* BaSrMo2O8 (Pm), -0.8% biaxial strain in the (100) plane: GGA-PBEsol ΔE vs. the undeformed cell 0.304 meV/atom, mean biaxial stress (tension positive) -0.380 GPa
* tetragonal ordered Mg0.4Cd0.2Zn0.4Se (No. 119): MACE-MPA-0 (machine-learned potential) lowest optical phonon frequency at Γ (imaginary shown as negative) 37.44 cm^-1
* trigonal CsKPbF6 (No. 156): vdW-DF-C09 conduction-band effective mass 0.92 m_e
* VCr2Rh9 (P-3m1): r²SCAN formation enthalpy -0.23 eV/atom
* Ba2CaSiO5 (P-42m): TM (remark: doubtful: the cell and its end members may not have kept one structure) alloy formation enthalpy from the P-43m parent compounds Ba3SiO5 and Ca3SiO5 52.38 meV/atom
* tetragonal Ba2TaS2Se2 (No. 139): GGA-PBEsol intrinsic resistivity at 300 K 64.9 μΩ-cm
* ilmenite-type ZnSiO3 (No. 148): HSE lowest optical phonon frequency at Γ (imaginary shown as negative) 144.9 cm^-1
* W5Mo4 (I4/mmm), at 5 GPa: GGA-PBEsol (remark: without LO-TO splitting) ω_max(Γ) 258 cm^-1
* tetragonal PtS (No. 84): GGA-PBEsol mean atomic volume 16.8 Å³/atom [lab value: PtS (P42/mmc): volume = 18.36 Å³/atom (diffraction)]
* tetragonal Pt2FePd5 (No. 139): r²SCAN mean atomic volume 14.8 Å³/atom
* Rb2SeCl4IBr (I4mm), +1.2% biaxial strain in the (110) plane: PBEsol+D3(BJ) calculated band-gap energy 1.44 eV
* tetragonal TiSnO4 (No. 119): r²SCAN (remark: doubtful: two programs disagree under PBEsol) static k value 52.2
* double perovskite Ba2LuSbO6: r²SCAN mean atomic volume 14.7 Å³/atom
* chalcopyrite CuInTe2: PET-OMAD-S (machine-learned potential) mean atomic volume 29.7 Å³/atom [lab value: volume = 29.33 Å³/atom (diffraction)]
* Ba2CaSnSe4 (P2/m): PET-MAD-S 1.6 (machine-learned potential) mean atomic volume 31.4 Å³/atom
* rhombohedral ordered Ga0.5Al0.5N (No. 166), at 16 GPa: HSE mean atomic volume 8.3 Å³/atom